rhombohedral AgCo(10-10) surface in R-3m, 5.4 Å thin film | BLYP | net magnetic moment 0.87 μB per atom
PtFe3, (111) film, approximately 11 Å thick, with Ru on the outermost Fe sites | PBEsol | net magnetic moment 1.06 μB per atom
orthorhombic CoIrRu(100) surface in Imm2, 4.0 Å thin film | PBE | net magnetic moment 0.31 μB per atom
orthorhombic ZnMnCdTe3(010) surface in Imm2, 6.6 Å thin film | PBEsol | net magnetic moment 0.83 μB per atom
NiAs-type chromium monotelluride(10-10) surface, 3.5 Å thin film | PBE | net magnetic moment 1.99 μB per atom
CuAgCr2Ti2S8 in Imm2 | BLYP | net magnetic moment 0.42 μB per atom
fcc nickel(110) surface, 8.7 Å thin film | PBE | net magnetic moment 0.67 μB per atom
vanadium dioxide, (001) film, approximately 7 Å thick, with Ti on the outermost V sites | PBE | net magnetic moment 0.20 μB per atom
trigonal CdCrSTe in P3m1 | PBE | net magnetic moment 0.88 μB per atom
L10 NiFe in P4/mmm | PBE | net magnetic moment 1.61 μB per atom [experiment: Fe0.5Ni0.5 (alloy, Fm-3m): saturation moment per atom 1.69 μB (experimental value quoted from Swartzendruber et al.)]
Co3Fe, (001) film, ~8 Å thick ({111} of the parent cubic lattice) | PBE | net magnetic moment 1.88 μB per atom
L12 PtNi3 in Pm-3m | PW91 | net magnetic moment 0.61 μB per atom [experiment: saturation moment per atom 0.415 μB (Cu3Au type, 0 K, ordered state)]
tetragonal CrNbC(100) surface in P4/nmm, 6.2 Å thin film | r²SCAN (remark: doubtful) | net magnetic moment 0.25 μB per atom
monoclinic CrKAs2S7 in C2 | PBE | net magnetic moment 0.27 μB per atom
B2 CoFe in Pm-3m, (110) surface, 4.0 Å film | PBE | net magnetic moment 2.25 μB per atom
cubic WFe3 in Fm-3m | SCAN | net magnetic moment 1.51 μB per atom
tetragonal Mn2CsP2(101) surface in I4/mmm, 7.4 Å thin film | LDA | net magnetic moment 1.01 μB per atom
D03 Fe3Cr | r²SCAN (remark: doubtful) | net magnetic moment 1.43 μB per atom
tetragonal FeMnV2 in P4/mmm | optB88-vdW | net magnetic moment 0.13 μB per atom
orthorhombic NiCoSi2 in Pmm2 | SCAN | net magnetic moment 0.12 μB per atom
orthorhombic CoFeMn2(010) surface in Immm, 3.9 Å thin film | PBEsol (remark: doubtful) | net magnetic moment 0.66 μB per atom
2H-vanadium disulfide | PBE+D3(BJ) | net magnetic moment 0.26 μB per atom
cubic ZnFe5O8 in F-43m | PBE+U (remark: not the ground state) | net magnetic moment 1.71 μB per atom [experiment: Zn0.5Fe2.5O4 (alloy, spinel, Fd-3m): saturation moment per atom 0.829 μB]
orthorhombic ordered MnGa0.5Al0.5 in Pmmm | WC | net magnetic moment 1.19 μB per atom